First-principles data

Ti6O (P-31c), -2% biaxial strain parallel to (0001); SevenNet-0 (machine-learned potential); volume 14.9 A^3/atom; vs observed: unstrained Ti6O (P-31c): volume = 15.49 Å³/atom (diffraction)
LaCoPdSb2 (P4/nmm); SevenNet-0 (machine-learned potential); VRH shear modulus G 24.97 GPa; Young's modulus (Voigt–Reuss–Hill average) 69.41 GPa; C11 144.6 GPa; C12 70.33 GPa; C13 95.65 GPa; C33 136.5 GPa
V3Co7 (C2/m), +1% biaxial strain in the (100) plane; r2SCAN; volume 10.9 A^3/atom
Ba2MnZnO2SeS (P3m1), moments aligned ferromagnetically; PBEsol; net spin moment 0.62 Bohr magnetons per atom
MgSc2SnO (P4/mmm); PBEsol; ΔE_f -1.15 eV per atom
Cu3Pb (R-3m); PET-OMat-S (machine-learned potential); ΔE_f 0.13 eV per atom
C8H10 (P21/c); PET-OMat-S+D3(BJ) (machine-learned potential); volume 8.6 A^3/atom; vs observed: volume = 9.18 Å³/atom (160 K, diffraction)
BaEuAg2Cu2Ge4 (C222), +1% uniaxial deformation along [001]; PBEsol; cell parameter a 6.118 Å; lattice parameter b 10.39 Å; lattice parameter c 6.229 Å; theoretical density 7.738 g/cm3; mean nearest-neighbor separation 2.687 Å; shortest Ge–neighbor distance in the first coordination shell 2.488 Å
KNbS2 (P-6m2); HSE06; calculated minimum direct energy gap 1.628 eV; VRH shear modulus G 49.99 GPa; Young's modulus (Voigt–Reuss–Hill average) 123.7 GPa; C11 152.4 GPa; C12 52.46 GPa; C13 32.15 GPa
CS14 (R-3m), at 6 GPa; r2SCAN+D3(BJ) (remark: without LO-TO splitting); highest phonon wavenumber at q = 0 (without LO–TO splitting) 1555 cm-1
MgSc2SnN4 (Pmm2); WC; ΔE_f -1.31 eV per atom
Cr2PdTe6 (P-31m), under 8 GPa; r2SCAN; density of states within about 0.2 eV of the Fermi energy 0.330 states/eV per atom; spin polarization near E_F 33.81 %; maximum spin magnetic moment on a single atom 2.620 Bohr magnetons
ordered CdS0.6Te0.4 (Imm2), +1.5% biaxial strain parallel to (010); PBEsol (remark: doubtful: the gap is so narrow that the bands may be inverted); CBM effective mass 0.06 m₀
infinite-layer GdNiO2, under 12 GPa; PBEsol+U; density of states within about 0.2 eV of the Fermi energy 0.304 states/eV per atom; ⟨v_F⟩ 5.139 10⁵ m/s; spin polarization near E_F 14.56 %; maximum spin magnetic moment on a single atom 6.875 Bohr magnetons
Ba2ScNbO6 (Amm2); HSE06; calculated E_g 2.64 eV
MgPd5AlGa (I4mm); SCAN; density of states within about 0.2 eV of the Fermi energy 0.333 states/eV per atom